First-principles data

With PET-OMAD-S (machine-learned potential), we obtain for Y3AgIr2 in P-3m1 an atomic volume of 20.3 Å^3/atom.

Calculations on δ-titanium dihydride with PBEsol yield an atomic volume of 7.0 Å^3/atom. Measurements on it find a volume of 7.42 Å³/atom (diffraction).

Calculations on cubic ordered Mg<sub>0.5</sub>Zn<sub>0.5</sub>Al<sub>2</sub>O<sub>4</sub> in F-43m, cubic with PET-OMAD-S (machine-learned potential) yield a K<sub>0</sub> of 190 GPa.

Calculations on rhombohedral zinc silicon nitride in R3m, rhombohedral (under biaxial strain of +1.5% in the (0001) plane) with PBEsol+D3(BJ) yield a m<sub>e</sub>* of 0.20 m₀.

With GW (G₀W₀@PBE), we obtain for trigonal SrCd<sub>2</sub>As<sub>2</sub> in P-3m1, trigonal a calculated electronic band gap of 0.73 eV.

Calculations on hcp scandium in P6<sub>3</sub>/mmc, hexagonal (P = 6 GPa) with PET-OMAD-S (machine-learned potential) yield an atomic volume of 21.2 Å^3/atom. Experiment gives Sc (P63/mmc) at ambient pressure a volume of 25.00 Å³/atom (diffraction).

With PET-OMAD-S (machine-learned potential), we obtain for CsCl-type RuSi in Pm-3m (-0.75% uniaxial strain along [110]) (remark: without LO-TO splitting) a maximum zone-center phonon frequency (no LO-TO splitting) of 256 cm-1.

Calculations on trigonal RuIrPtCu in P3m1, trigonal with PET-MAD-S 1.6 (machine-learned potential) yield a Hill shear modulus of 105.8 GPa, a Young's modulus (Voigt–Reuss–Hill average) of 276.3 GPa, a c<sub>11</sub> of 451.6 GPa, a c<sub>12</sub> of 174.6 GPa, a c<sub>13</sub> of 129.9 GPa and a c<sub>33</sub> of 373.8 GPa.

Calculations on tetragonal WRuCuAl<sub>5</sub> in P4/mmm, tetragonal with r²SCAN yield a c<sub>44</sub> of 117.4 GPa, a VRH Poisson's ratio of 0.234, a longitudinal sound velocity v<sub>l</sub> (polycrystalline) of 6.613 km s⁻¹, an isotropic aggregate V<sub>S</sub> of 3.897 km s⁻¹ and a Θ<sub>D</sub> (elastic) of 532.6 K.

With MACE-MPA-0 (machine-learned potential), we obtain for SnGe in F-43m (+1.6% biaxial strain in the (001) plane, other dimensions held) a strain energy of 4.559 meV per atom and a mean biaxial stress (tension positive) of 1.498 GPa.

Calculations on Pd in Fm-3m (at 4 GPa) with r²SCAN yield an electronic density of states near the Fermi level (within about 0.2 eV) of 2.016 states/eV per atom, a ⟨v<sub>F</sub>⟩ of 2.955 10⁵ m/s, a directionally averaged bare plasma frequency of 7.439 eV and a directionally averaged resistivity–mean free path product of 4.396 10⁻¹⁶ Ω m². Experiment gives Pd (Fm-3m) at ambient pressure a plasma energy of 6.5 eV (crystalline, Drude fit).

Calculations on SrGaGeH in P3m1 with PBEsol yield a c<sub>44</sub> of 41.96 GPa, a VRH Poisson's ratio of 0.180, a longitudinal sound velocity v<sub>l</sub> (polycrystalline) of 4.595 km s⁻¹, an isotropic aggregate V<sub>S</sub> of 2.870 km s⁻¹ and a Θ<sub>D</sub> (elastic) of 355.3 K.

Calculations on trigonal MoSi<sub>3</sub>C<sub>4</sub> in P3m1, trigonal with rSCAN yield an electronic density of states near the Fermi level (within about 0.2 eV) of 0.159 states/eV per atom.

With PBE, we obtain for antiperovskite Sc3InB in Pm-3m an electronic density of states near the Fermi level (within about 0.2 eV) of 0.939 states/eV per atom.

Calculations on ZnO in F-43m (+2.25% biaxial strain in the (001) plane, other dimensions held) with PET-MAD-S 1.6+D3(BJ) (machine-learned potential) yield a strain energy of 11.10 meV per atom and a mean biaxial stress (tension positive) of 6.461 GPa.

With WC, we obtain for Nb2HfC in P63/mmc an electronic density of states near the Fermi level (within about 0.2 eV) of 0.990 states/eV per atom.

With LDA, we obtain for Ca4SeO3 in Pm-3m a ΔH<sub>f</sub> of -2.65 eV per atom.

Calculations on tetragonal ordered SrTe<sub>0.5</sub>Se<sub>0.5</sub> in P4/mmm, tetragonal with LDA (VWN) (remark: doubtful: it includes the strain energy of another functional's geometry) yield an enthalpy of mixing ΔH<sub>mix</sub> from the Fm-3m end members SrSe and SrTe of 41.84 meV per atom.

Calculations on hexagonal zirconium monosulfide in P-6m2, hexagonal (lattice parameters set to TiS values) with PBEsol yield a softest optical mode frequency at q = 0 (negative if unstable) of 436.0 cm-1.

Calculations on cubic zinc telluride in F-43m, cubic with PBEsol yield a Hill shear modulus of 24.48 GPa, a Young's modulus (Voigt–Reuss–Hill average) of 63.31 GPa, a c<sub>11</sub> of 72.23 GPa, a c<sub>12</sub> of 40.46 GPa, a c<sub>44</sub> of 32.71 GPa and a frequency of the highest optical mode at Γ in the computed cell of 184.0 cm-1. In the lab, it shows a shear modulus of 23.5 GPa, a Young's modulus of 61.1 GPa, a C11 of 71.34 GPa (cubic, single crystal, 298 K, constant E), a C12 of 40.8 GPa (zincblende, 298 K) and a C44 of 31.2 GPa (300 K).

Calculations on Li in Im-3m with LDA yield an electronic density of states near the Fermi level (within about 0.2 eV) of 0.475 states/eV per atom, a ⟨v<sub>F</sub>⟩ of 8.249 10⁵ m/s, a directionally averaged bare plasma frequency of 6.857 eV and a directionally averaged resistivity–mean free path product of 8.947 10⁻¹⁶ Ω m². When Li (Im-3m) is measured, the plasma energy is 6.4 eV (Drude fit to optical data).

Calculations on cubic aluminium antimonide in F-43m, cubic with PBEsol yield a density of 4.208 g cm⁻³, a mean nearest-neighbor separation of 2.671 Å, an a of 6.169 Å and a mean distance d<sub>avg</sub> of the 4 nearest atoms from the Sb site of 2.671 Å. In the lab, AlSb (F-43m) shows a density of 4.26 g/cm³ (300 K) and a = 6.136 Å (zincblende, 298 K).

Calculations on alpha-elemental tin (under biaxial strain of +0.8% in the (110) plane) with r2SCAN+SOC yield an electronic density of states near the Fermi level (within about 0.2 eV) of 0.044 states/eV per atom.

With PBEsol, we obtain for Li2CN2 in I4/mmm (+3% biaxial strain in the (001) plane) an atomic volume of 12.1 Å^3/atom. In experiments on unstrained Li2CN2 (I4/mmm), the volume is 11.78 Å³/atom (diffraction).

With LDA, we obtain for cubic lithia in Fm-3m, cubic (under biaxial strain of -3% in the (001) plane) a calculated E<sub>g</sub> (direct) of 5.873 eV.

Calculations on trigonal carborundum in P3m1, trigonal (under biaxial strain of +1.5% in the (0001) plane) with PET-OMat-S (machine-learned potential) yield a strain energy of 7.228 meV per atom and a mean biaxial stress (tension positive) of 6.984 GPa.

Calculations on trigonal CdSi<sub>2</sub> in P-3m1, trigonal with PBE yield an electronic density of states near the Fermi level (within about 0.2 eV) of 0.244 states/eV per atom and a ⟨v<sub>F</sub>⟩ of 10.74 10⁵ m/s.

Calculations on A15 V<sub>3</sub>Ge in Pm-3n, cubic with PBE yield an atomic volume of 13.6 Å^3/atom. As measured, it has a volume of 13.61 Å³/atom (diffraction).

With PBEsol, we obtain for tetragonal WMoC in I-4m2, tetragonal (remark: without LO-TO splitting) a maximum zone-center phonon frequency (no LO-TO splitting) of 764 cm-1.

Calculations on B2 MgAg in Pm-3m, cubic with PBEsol yield an atomic volume of 17.7 Å^3/atom. Measurements on MgAg (Pm-3m) find a volume of 16.85 Å³/atom (diffraction).

With r²SCAN, we obtain for trigonal AgCuAl<sub>2</sub> in P3m1, trigonal an a of 2.850 Å, a lattice parameter c of 8.574 Å, a density of 6.204 g cm⁻³ and a mean nearest-neighbor separation of 2.640 Å.

With PBEsol, we obtain for α-lithium magnesium nitride in F-43m, cubic a static relative permittivity of 10.2.